Calculated properties

We ran HSE on MgHg3STe3 (Amm2) and found that its calculated electronic band gap is 0.35 eV.
We ran HISS on CHg3N2Ti9 (No. 164) (on the lattice of Ti9Zn3CN2) and found that its calculated electronic band gap is 0.00 eV.
When SrCl2 (P-3m1) is calculated with DD-RSH-CAM, the calculated electronic band gap is 8.58 eV. In the lab, SrCl2 (Fm-3m) shows a band gap of 7.5 eV (Cl K and L2).
We ran r²SCAN on ordered Sr0.5Ca0.5Y2O4 (No. 216) (-1.6% biaxial strain in the (001) plane) and found that its calculated electronic band gap is 4.61 eV.
When ordered Cd0.4Hg0.4Zn0.2Se (No. 119) (-2% uniaxial strain along [001]) is calculated with HSE, the calculated electronic band gap is 0.82 eV.
We ran B3PW91 on cassiterite (O2Sn) and found that its calculated electronic band gap is 2.71 eV. In experiments on it, the band gap is 3.5 eV (approximate).
We ran HSE on CdP2Si chalcopyrite and found that its calculated electronic band gap is 2.01 eV. Experiment gives it a band gap of 2.2 eV.
When Xe (No. 229) (at 1.5 GPa) is calculated with rMGGAC, the calculated electronic band gap is 8.14 eV. As measured, Xe (solid, Fm-3m) at ambient pressure has a band gap of 9.33 eV.